Ag2S in Cmcm, input geometry: Cmc2_1, No. 36 / GGA-PBEsol / volume: 19.4 Å³/atom; vs experiment: Ag2S (P21/c): volume = 18.95 Å³/atom (diffraction)
AlGaN3Sc in P3m1 / r²SCAN / calculated smallest direct gap: 3.015 eV
AuCuSn8 in C222, +1% axial strain in the [010] direction / DFT-LDA / density of states within about 0.2 eV of the Fermi level: 0.465 states/eV per atom
ordered Mg0.5Zn0.5O in P4/mmm, biaxial ε∥ = +2%, (001) plane / GGA-PBE / strain normal to the (001) plane: -1.732 %
ZrNb in P21/m / GGA-PBEsol / density: 7.778 g/cm³ / mean distance to the nearest neighbour: 2.825 Å / lattice constant a: 3.021 Å / lattice constant b: 4.602 Å / lattice constant c: 5.773 Å / β of the conventional cell: 101.6 °
O6PbSrTi2 in P4/mmm, under 3 GPa pressure / LAK / calculated smallest direct gap: 2.586 eV
Cd2MgSeTe2 in P3m1 / HSE / calculated band gap: 1.33 eV
ordered PbS0.5Se0.5 in R-3m, biaxial ε∥ = +1.5%, (0001) plane / r²SCAN / volume: 28.4 Å³/atom
ordered Ge1.5Si1.5N4 in P-6, -2% axial strain in the [0001] direction / DFT-LDA / calculated smallest direct gap: 2.934 eV
Co3RuSi4 in R3, -4.5% axial strain in the [1-100] direction / WC (remark: doubtful: differences from other cells or methods may come from unequal k-meshes, smearings or other settings) / net magnetic moment: 0.07 μB/atom
ordered SnS0.5Se0.5 in Pmm2, uniaxial ε_[010] = -1.5%, ε⊥ = 0 / r2SCAN+rVV10 / energy relative to the unstrained cell: 2.800 meV/atom / uniaxial stress, positive in tension: -2.329 GPa
PbSi7 in I-42m / GFN1-xTB (tight binding) / volume: 23.9 Å³/atom